ordered Al0.5Ga0.5P (No. 160) by PBEsol → atomic volume 20 Å3/atom
TiMo3 (No. 10) by LDA → atomic volume 15 Å3/atom
KLaS2 (R-3m) by PET-OMat-S (machine-learned potential) → κ_l,avg (300 K) 3.053 W/m·K, κ_L (⊥ c, 300 K) 3.775 W/m·K, lattice thermal conductivity κ_L along c at 300 K 1.610 W/m·K, isotropic average of the lattice thermal conductivity tensor at 300 K in the absence of isotopic disorder 3.066 W/m·K
TiRu2Al (No. 225), using the TiNi2Al cell parameters by r2SCAN → DOS near E_F (about ±0.2 eV) 0.781 states/eV per atom, average Fermi velocity 3.775 10⁵ m/s, free-carrier plasma energy averaged over all directions 5.385 eV, direction-averaged ρλ 7.454 10⁻¹⁶ Ω m²
PbAs2O6 (P-31m) by PET-OMAD-S (machine-learned potential) → C44 42.04 GPa, Hill-averaged Poisson ratio 0.299, isotropic aggregate V_P 5.425 km/s, polycrystalline transverse sound velocity 2.906 km/s, Θ_D (elastic) 411.3 K
ScAgS2 (No. 156) by SevenNet-0 (machine-learned potential) → bulk modulus K 62 GPa
HfWNb2N4 (No. 187) by PET-MAD-S 1.6 (machine-learned potential) (remark: without LO-TO splitting) → highest optical phonon frequency at Γ 667 cm⁻¹
face-centered cubic platinum by LDA → atomic volume 15 Å3/atom; vs experiment: volume = 15.09 Å³/atom (diffraction)
WGeV (No. 107) by SevenNet-l3i5 (machine-learned potential) (remark: without LO-TO splitting) → highest optical phonon frequency at Γ 222 cm⁻¹
Li2O (Fm-3m) by PET-OMat-S (machine-learned potential) (remark: without LO-TO splitting) → highest optical phonon frequency at Γ 525 cm⁻¹; vs experiment: highest zone-centre phonon = 520 cm⁻¹ (antifluorite, powder, Raman spectroscopy)
zinc-blende InP (F-43m), -0.75% biaxial strain in the (001) plane by vdW-DF-C09 → atomic volume 26 Å3/atom; vs experiment: unstrained InP (F-43m): volume = 25.41 Å³/atom (diffraction)
HfPdPb (No. 216) by PBEsol (remark: doubtful: the gap is so narrow that the bands may be inverted) → directionally averaged hole effective mass (harmonic mean) 0.420 m0
rutile tin dioxide (No. 136), (001) in-plane biaxial strain of -2% by r2SCAN → computed electronic band gap 1.9 eV; vs experiment: unstrained SnO2 (P42/mnm): band gap = 3.6 eV (bulk)
zinc-blende cadmium selenide, (001) in-plane biaxial strain of +0.5% by PBEsol → computed min. direct gap 0.450 eV; vs experiment: unstrained CdSe (sphalerite, F-43m): band gap = 1.7 eV (300 K, direct)
TiCuAl (No. 107) by PBEsol → Θ_D (elastic) 486.7 K
NbIr3 (No. 221) by PBEsol → theoretical density 19.04 g/cm3, average nearest-neighbor distance 2.743 Å, cell length a 3.880 Å, average distance from the Nb site to its 12 nearest neighbors 2.743 Å; vs experiment: density = 18.8 g/cm³ (L12), a = 3.89 Å (diffraction)
Ca4TeS3 (Pm-3m) by LDA → computed electronic band gap 1.9 eV
MgBe2N2 (No. 164), +1% axial strain in the [0001] direction by TPSS → computed electronic band gap 4.0 eV
Al (Fm-3m), +1% uniaxial strain along [110], other dimensions held by PBEsol → DOS near E_F (about ±0.2 eV) 0.388 states/eV per atom, average Fermi velocity 14.91 10⁵ m/s, free-carrier plasma energy averaged over all directions 12.45 eV, direction-averaged ρλ 5.003 10⁻¹⁶ Ω m², strain energy per atom 0.934 meV/atom, applied uniaxial stress (σ > 0 for tension) 1.578 GPa; vs experiment: unstrained Al (Fm-3m): plasma energy = 14.8 eV, product of resistivity and mean free path = 7.6 10⁻¹⁶ Ω m² (single crystal, by Fuchs' model, residual resistivity against thickness)
InGaBP3 (No. 44) by PBEsol (remark: doubtful: the gap is so narrow that the bands may be inverted) → electron effective mass 0.31 m0
WRuSi (No. 216) by PET-OMat-S (machine-learned potential) → heat of formation -0.1 eV atom⁻¹
YScCu2 (Fm-3m) by PBE → polycrystalline transverse sound velocity 2.353 km/s, Θ_D (elastic) 293.4 K
2H-LiNbS2, -0.5% axial strain in the [0001] direction by PBEsol (remark: without LO-TO splitting) → highest optical phonon frequency at Γ 473 cm⁻¹
Ti2NbCN2 (No. 107), using the Zr2NbCN2 cell parameters by r2SCAN → ρλ product along [001] 31.95 10⁻¹⁶ Ω m²
InAl2PAs2 (No. 119) by LDA → C13 56.18 GPa, C33 105.3 GPa, C44 49.08 GPa, Hill-averaged Poisson ratio 0.278, empirical-model Hv 5.800 GPa, isotropic aggregate V_P 5.459 km/s
TlI (Fm-3m) by GW (G0W0 from PBE) → computed min. direct gap 2.819 eV; vs experiment: TlI (Cmcm): band gap = 2.8 eV
TaTiMo2 (No. 10) by r2SCAN → atomic volume 16 Å3/atom
B2NAs (No. 115), (100) in-plane biaxial strain of +2% by HSE06 → computed electronic band gap 0.7 eV
niobium phosphide (NbP) (No. 187) by r2SCAN (remark: without LO-TO splitting) → highest optical phonon frequency at Γ 366 cm⁻¹; vs experiment: NbP (I41md): highest zone-centre phonon = 391 cm⁻¹ (single crystal, Raman at room temperature)
RuIrNiAl3 (P4mm) by PET-OMAD-S (machine-learned potential) → bulk modulus K 194 GPa
germanium carbide (GeC) (No. 166), (0001) in-plane biaxial strain of +1.2% by GLLB-SC → computed electronic band gap 1.0 eV
TaMo (No. 123), superlattice with 3/3 periodicity by revPBE → computed electronic band gap 0.0 eV